Calculated properties

GLLB-SC predicts that ScGaO3 (C2/m) has a mean electron mass of 0.47 m_e.

PBE gives Mn2K2RbF7 (I4/mmm) (remark: not the ground state) a mean electron mass of 0.51 m_e.

r2SCAN gives Al2Se3 (R3) (+1.5% biaxial strain in the (0001) plane) a mean electron mass of 0.20 m_e.

WC predicts that HfZrO4 (P-4m2) (+1.6% biaxial strain in the (001) plane) has a mean electron mass of 0.82 m_e.

PBEsol gives silicon(IV) oxide (I4_1/amd) a mean electron mass of 0.42 m_e. When SiO2 (amorphous) is measured, the electron mass is 0.5 m_e (film, tunnelling effective mass, thermally grown thin oxide, Fowler-Nordheim tunnelling).

GLLB-SC predicts that PtHfS2Se2 (P3m1) (+2% uniaxial strain along [1-100], other dimensions held) (remark: doubtful: the result may have an error that comes from the set-up or the analysis) has a mean electron mass of 0.62 m_e.

LDA predicts that nickel hexathiohypodiphosphate (C2/m) (-0.5% biaxial strain in the (001) plane) (remark: doubtful: the gap is so narrow that the bands may be inverted) has a mean electron mass of 1.17 m_e.

mBJ gives Cu3ScSe3 (R-3) (at 10 GPa) a mean electron mass of 0.98 m_e.

LDA (VWN) gives NbFeSb (F-43m) a mean electron mass of 0.31 m_e.

PBE+D3(BJ) gives Sn3ZnO4 (I4mm) (+2% uniaxial strain along [001], other dimensions held) a mean electron mass of 0.36 m_e.

PBEsol predicts that cubic strontium titanium oxide has a mean electron mass of 0.54 m_e. Experiment gives it an electron mass of 1.8 mₑ (roughly, a density-of-states mass, at light doping, below 9 K, from the electronic specific heat, on Nb-doped single crystals).

mBJ gives In4YN5 (I4/m) (+0.75% biaxial strain in the (001) plane) a mean electron mass of 0.17 m_e.

PBEsol+U gives SnGeTi2O8 (P3) (at 1.5 GPa) a mean electron mass of 1.46 m_e.

r2SCAN predicts that ZrGeSi2O8 (P2/m) (+2% biaxial strain in the (100) plane) has a mean electron mass of 0.67 m_e.

r2SCAN predicts that PbGeSi2O8 (P3m1) has a mean electron mass of 0.70 m_e.

PBE+D3 gives ordered GaSe0.875S0.125 (P3m1) (-3.6% biaxial strain in the (0001) plane) a mean electron mass of 0.53 m_e.